At the GGA-PBEsol level, Ni₂CoFe₅ in I4/mmm, no. 139 (under biaxial strain of -2% in the (001) plane) shows an a-axis lattice constant of 3.371 Å, a unit cell dimension c of 15.03 Å, a crystal density of 8.858 g cm⁻³, an avg. NN distance rNN of 2.384 Å, a min. Ni–1NN distance of 2.384 Å and a maximum first-shell bond length around nickel of 2.483 Å.

At the r²SCAN level, Sn₅AuSc in P4/mmm, no. 123 (constrained to the ScAuIn₅ lattice) (remark: doubtful) shows a near-Fermi-level density of states (DOS, window half-width ≈ 0.2 eV) of 0.654 states/eV per atom.

According to GGA-PBEsol, SnPb₃S₄ in C2/c, no. 15 (uniaxial ε_[001] = -1.5%, ε⊥ = 0) has a calculated energy gap of 0.00 eV.

According to HSE, IrCuMo₄WTa in Pmm2, no. 25 (under biaxial strain of +1% in the (010) plane) has a calculated energy gap of 0.00 eV.

At the GGA-PBEsol level, ordered TiFeRhIn₀.₅Al₀.₅ in P-4m2, no. 115 shows a near-Fermi-level density of states (DOS, window half-width ≈ 0.2 eV) of 0.183 states/eV per atom, a polycrystalline shear modulus in the Voigt-Reuss-Hill approximation of 105.7 GPa, an E_VRH of 270.6 GPa, a second-order elastic constant C11 of 344.1 GPa, a second-order elastic constant C12 of 126.8 GPa and a second-order elastic constant C13 of 143.0 GPa.

According to r²SCAN, Pd₂RhFe in P4/mmm, no. 123 has a net magnetization of 1.25 Bohr magnetons per atom.

According to HSE, Ga₂Bi₂BaO₇ in R32, no. 155 (constrained to the BaBi₂Al₂O₇ lattice) has a calculated smallest direct gap of 4.625 eV.

At the MACE-MPA-0 (machine-learned potential) level, Al₄Cu₂Ir in Cmmm, no. 65 shows a polycrystalline shear modulus in the Voigt-Reuss-Hill approximation of 76.05 GPa, an E_VRH of 195.2 GPa, a νH of 0.283, a longitudinal sound speed in the polycrystalline material of 6.019 km s⁻¹, a transverse acoustic velocity vT in polycrystalline form of 3.310 km s⁻¹ and a θD^el of 449.4 K.

According to r²SCAN, PbHfO3 in R3c has a 50th-percentile optical transition energy of 7.090 eV.

According to GGA-PBEsol, NaSbTe2 in R3m has a heat of formation of -0.42 eV atom⁻¹.

At the r²SCAN level, Ba₄AsBr₅ in Immm, no. 71 shows a heat of formation of -2.35 eV atom⁻¹.

At the GGA-PBEsol level, Nb₂LaSi₂C in P4/mmm, no. 123 shows a heat of formation of -0.66 eV atom⁻¹.

At the r2SCAN+rVV10 level, C₅Cl₃MnO₅Sn in P2₁/c, no. 14 shows a volume of 18.8 Å³/atom. As measured, it has a volume of 20.69 Å³/atom (diffraction).

At the MS0 level, GaZn₂AgO₄ in I-42m, no. 121 (P = 16 GPa) shows a calculated energy gap of 0.18 eV.

According to HSE, CdAu₅ in P-62m, no. 189 (constrained to the Au₅Zn lattice) has a near-Fermi-level density of states (DOS, window half-width ≈ 0.2 eV) of 0.222 states/eV per atom.

At the LDA level, Cu3AsS4 in P-43m (-1.6% biaxial strain in the (001) plane) shows a near-Fermi-level density of states (DOS, window half-width ≈ 0.2 eV) of 0.305 states/eV per atom.

At the r²SCAN level, NiAu₅Ir₄ in P4/mmm, no. 123 shows a heat of formation of 0.45 eV atom⁻¹.

According to PET-OMat-S (machine-learned potential), Rh₃CoP₄S₄ in R3, no. 146 has a bulk modulus of 155 GPa.

According to TM, Ni₄Pt₄Ta in I4/mmm, no. 139 has a near-Fermi-level density of states (DOS, window half-width ≈ 0.2 eV) of 0.992 states/eV per atom, a spin polarization near the Fermi level of -44.32 % and a largest local spin magnetic moment μ_spin of 0.381 Bohr magnetons.

At the r²SCAN level, Mo₂V₇ in C2/m, no. 12 shows a volume of 13.8 Å³/atom.

At the B3PW91 level, HgNaSe in C2/m, no. 12 (uniaxial strain ε = +2% along [001]) shows a calculated smallest direct gap of 2.353 eV.

At the r²SCAN level, TiCu₂PbS₄ in I222, no. 23 (P = 3 GPa) shows an a-axis lattice constant of 6.018 Å, a b of 6.857 Å, a unit cell dimension c of 7.635 Å, a crystal density of 5.380 g cm⁻³, an avg. NN distance rNN of 2.315 Å and an average nearest-neighbor distance at the 8-coordinate Pb site of 3.061 Å.

At the MN12-SX level, Mg2HfGeO6 in R3 (+2.4% uniaxial strain along [0001]) shows a calculated energy gap of 5.73 eV.

According to GGA-PBEsol, CaIrO3-type magnesium metagermanate has a volume of 9.2 Å³/atom. In experiments on MgGeO3 (C2/c), the volume is 10.88 Å³/atom (293 K, diffraction).